Calculated properties

BiSeO in I4/mmm, +1% uniaxial strain along [001]
functional: DFT (PBEsol)
lattice constant a: 3.967 Å
c-axis lattice parameter: 15.53 Å
volumetric mass density: 8.258 g/cm3
average nearest-neighbor distance: 2.356 Å
min. Se–1NN distance: 2.360 Å
distance from selenium to the furthest atom in its first coordination sphere: 2.360 Å

Ga2NAs in R3m, at 3 GPa
functional: r2SCAN meta-GGA
lattice constant a: 3.554 Å
c-axis lattice parameter: 17.84 Å
volumetric mass density: 5.831 g/cm3
average nearest-neighbor distance: 2.076 Å
min. As–1NN distance: 2.316 Å
distance from arsenic to the furthest atom in its first coordination sphere: 2.417 Å

Ba4N2HBr in R-3m
functional: r2SCAN meta-GGA
lattice constant a: 4.076 Å
c-axis lattice parameter: 44.45 Å
volumetric mass density: 5.127 g/cm3
average nearest-neighbor distance: 2.895 Å

Al5N2Sb3 in Imm2
functional: r2SCAN meta-GGA
remark: doubtful: two programs disagree under PBEsol
lattice constant a: 3.772 Å
cell parameter along the b axis: 19.20 Å
c-axis lattice parameter: 5.426 Å
average bond length from Sb to its 4 closest atoms: 2.638 Å

ordered Mg0.5Zn0.5O in R3m
functional: r2SCAN meta-GGA
lattice constant a: 3.229 Å
c-axis lattice parameter: 15.72 Å
volumetric mass density: 4.271 g/cm3
average nearest-neighbor distance: 1.967 Å
min. O–1NN distance: 1.962 Å
distance from oxygen to the furthest atom in its first coordination sphere: 1.986 Å

MgAg2SnSe4 in P-42m, +1.5% uniaxial strain along [001]
functional: r2SCAN meta-GGA
lattice constant a: 5.896 Å
c-axis lattice parameter: 6.318 Å
volumetric mass density: 5.101 g/cm3
average nearest-neighbor distance: 2.591 Å
min. Ag–1NN distance: 2.654 Å
distance from silver to the furthest atom in its first coordination sphere: 2.654 Å

Al3NPAs in P3m1, -0.5% biaxial strain in the (11-20) plane
functional: r2SCAN meta-GGA
lattice constant a: 3.652 Å
c-axis lattice parameter: 9.033 Å
volumetric mass density: 3.181 g/cm3
average nearest-neighbor distance: 2.138 Å
min. P–1NN distance: 2.288 Å
distance from phosphorus to the furthest atom in its first coordination sphere: 2.336 Å

CaMg2CdO4 in Cmmm, +3% biaxial strain in the (001) plane
functional: r2SCAN meta-GGA
lattice constant a: 6.577 Å
cell parameter along the b axis: 9.347 Å
c-axis lattice parameter: 3.165 Å
volumetric mass density: 4.526 g/cm3
average nearest-neighbor distance: 2.281 Å
min. Mg–1NN distance: 2.282 Å

BaSrSe2O6 in R-3, +0.5% uniaxial strain along [1-100]
functional: r2SCAN meta-GGA
lattice constant a: 5.883 Å
c-axis lattice parameter: 18.06 Å
volumetric mass density: 4.422 g/cm3
average nearest-neighbor distance: 1.895 Å
min. Ba–1NN distance: 2.798 Å
distance from barium to the furthest atom in its first coordination sphere: 2.803 Å

LiC2O2 in C2/m, +2% biaxial strain in the (010) plane
functional: HSE06 hybrid DFT
lattice constant a: 7.467 Å
cell parameter along the b axis: 9.405 Å
c-axis lattice parameter: 3.415 Å
volumetric mass density: 1.801 g/cm3
average nearest-neighbor distance: 1.392 Å
min. O–1NN distance: 1.245 Å
experiment: LiC2O2 (C2/m): a = 7.107, b = 9.563, c = 3.297 Å (295 K, X-ray powder diffraction, on the paper's own axes)

GeS2 (germanium(IV) sulfide) in I-42d, at 4 GPa
functional: r2SCAN meta-GGA
lattice constant a: 5.178 Å
c-axis lattice parameter: 9.412 Å
volumetric mass density: 3.600 g/cm3
average nearest-neighbor distance: 2.209 Å
min. Ge–1NN distance: 2.209 Å
distance from germanium to the furthest atom in its first coordination sphere: 2.209 Å
experiment: GeS2 (II, I-42d) at ambient pressure: a = 5.48, c = 9.14 Å; GeS2 (phase not stated) at ambient pressure: density 3.09 g/cm³

SrAg2S2 in P-3m1
functional: r2SCAN meta-GGA
lattice constant a: 4.283 Å
c-axis lattice parameter: 7.020 Å
volumetric mass density: 5.472 g/cm3
average nearest-neighbor distance: 2.725 Å

chalcopyrite magnesium germanium arsenide
functional: r2SCAN meta-GGA
lattice constant a: 5.962 Å
c-axis lattice parameter: 11.10 Å
volumetric mass density: 4.154 g/cm3
average nearest-neighbor distance: 2.482 Å

Cd3Zn2Se2Te3 in R3m
functional: r2SCAN meta-GGA
lattice constant a: 4.388 Å
c-axis lattice parameter: 53.86 Å
volumetric mass density: 5.595 g/cm3
average nearest-neighbor distance: 2.630 Å

Ag4Au2TaNbS8 in P-4m2, -1% biaxial strain in the (001) plane
functional: HSE06 hybrid DFT
lattice constant a: 8.627 Å
c-axis lattice parameter: 5.930 Å
volumetric mass density: 5.101 g/cm3
average nearest-neighbor distance: 2.404 Å
min. S–1NN distance: 2.325 Å
distance from sulfur to the furthest atom in its first coordination sphere: 2.557 Å

MgTe (magnesium telluride) in F-43m
functional: r2SCAN meta-GGA
lattice constant a: 6.461 Å
volumetric mass density: 3.742 g/cm3
average nearest-neighbor distance: 2.797 Å
min. Te–1NN distance: 2.797 Å
distance from tellurium to the furthest atom in its first coordination sphere: 2.797 Å
experiment: a = 6.42 Å (zincblende); MgTe (wurtzite, P63mc): density 3.86 g/cm³ (calculated (X-ray) density)

palladinite (palladium(II) oxide), +2% uniaxial strain along [001]
functional: r2SCAN meta-GGA
lattice constant a: 3.027 Å
c-axis lattice parameter: 5.481 Å
volumetric mass density: 8.094 g/cm3
average nearest-neighbor distance: 2.042 Å
min. O–1NN distance: 2.042 Å
distance from oxygen to the furthest atom in its first coordination sphere: 2.042 Å
experiment: unstrained PdO (P42/mmc): density 8.3 g/cm³; unstrained PdO (tetragonal, P42/mmc): a = 3.035, c = 5.325 Å

HgPbSe2 in P-4m2, +3% biaxial strain in the (110) plane
functional: HSE06 hybrid DFT
lattice constant a: 4.522 Å
c-axis lattice parameter: 6.822 Å
volumetric mass density: 6.758 g/cm3
average nearest-neighbor distance: 2.773 Å
min. Se–1NN distance: 2.710 Å
distance from selenium to the furthest atom in its first coordination sphere: 2.965 Å

orthorhombic tin(II) sulfide in Pnma, at 3 GPa
functional: r2SCAN meta-GGA
lattice constant a: 11.01 Å
cell parameter along the b axis: 3.938 Å
c-axis lattice parameter: 4.305 Å
volumetric mass density: 5.367 g/cm3
average nearest-neighbor distance: 2.621 Å
min. Sn–1NN distance: 2.621 Å
experiment: SnS (Pnma): a = 11.188, b = 3.977, c = 4.318 Å (295 K, powder XRD, on the paper's own axes); SnS (herzenbergite, GeS type, Pnma) at ambient pressure: density 5.197 g/cm³ (298 K, X-ray diffraction)

In2NP in Pmc21
functional: r2SCAN meta-GGA
lattice constant a: 3.846 Å
cell parameter along the b axis: 6.668 Å
c-axis lattice parameter: 6.289 Å
volumetric mass density: 5.654 g/cm3
average nearest-neighbor distance: 2.275 Å

Al3As2Sb in P3m1, -1% biaxial strain in the (0001) plane
functional: r2SCAN meta-GGA
lattice constant a: 4.090 Å
c-axis lattice parameter: 10.20 Å
volumetric mass density: 3.962 g/cm3
average nearest-neighbor distance: 2.486 Å
min. Sb–1NN distance: 2.584 Å
distance from antimony to the furthest atom in its first coordination sphere: 2.660 Å

Ni3Sb in I4/mmm
functional: r2SCAN meta-GGA
lattice constant a: 3.732 Å
c-axis lattice parameter: 7.215 Å
volumetric mass density: 9.845 g/cm3
average nearest-neighbor distance: 2.595 Å

HfPtSe3Te in P3m1, +0.75% biaxial strain in the (0001) plane
functional: r2SCAN+D3(BJ)
lattice constant a: 3.829 Å
c-axis lattice parameter: 11.89 Å
volumetric mass density: 8.121 g/cm3
average nearest-neighbor distance: 2.635 Å
min. Pt–1NN distance: 2.565 Å
distance from platinum to the furthest atom in its first coordination sphere: 2.626 Å

LaPt3Zn2 in P6/mmm
functional: r2SCAN meta-GGA
lattice constant a: 5.591 Å
c-axis lattice parameter: 3.983 Å
volumetric mass density: 13.16 g/cm3
average nearest-neighbor distance: 2.674 Å

Mg2Cd3HgTe6 in P3m1
functional: r2SCAN meta-GGA
lattice constant a: 4.623 Å
c-axis lattice parameter: 22.56 Å
volumetric mass density: 5.377 g/cm3
average nearest-neighbor distance: 2.820 Å

B2NP in Pmn21, at 12 GPa
functional: r2SCAN meta-GGA
lattice constant a: 2.829 Å
cell parameter along the b axis: 4.997 Å
c-axis lattice parameter: 4.664 Å
volumetric mass density: 3.354 g/cm3
average nearest-neighbor distance: 1.657 Å
min. N–1NN distance: 1.562 Å

MgCd2S3 in P-3m1
functional: r2SCAN meta-GGA
lattice constant a: 3.802 Å
c-axis lattice parameter: 9.332 Å
volumetric mass density: 4.907 g/cm3
average nearest-neighbor distance: 2.674 Å

Sn4S5 in I4/m
functional: r2SCAN meta-GGA
lattice constant a: 8.885 Å
c-axis lattice parameter: 5.586 Å
volumetric mass density: 4.784 g/cm3
average nearest-neighbor distance: 2.685 Å
min. Sn–1NN distance: 2.679 Å
distance from tin to the furthest atom in its first coordination sphere: 2.879 Å

In2BiSbSe4 in P2/m, +0.8% biaxial strain in the (001) plane
functional: r2SCAN meta-GGA
lattice constant a: 7.403 Å
cell parameter along the b axis: 4.272 Å
c-axis lattice parameter: 7.497 Å
volumetric mass density: 6.496 g/cm3
average nearest-neighbor distance: 2.992 Å
min. Bi–1NN distance: 2.985 Å

Co4Mn3Fe in Im-3m
functional: r2SCAN meta-GGA
lattice constant a: 5.682 Å
volumetric mass density: 8.264 g/cm3
average nearest-neighbor distance: 2.460 Å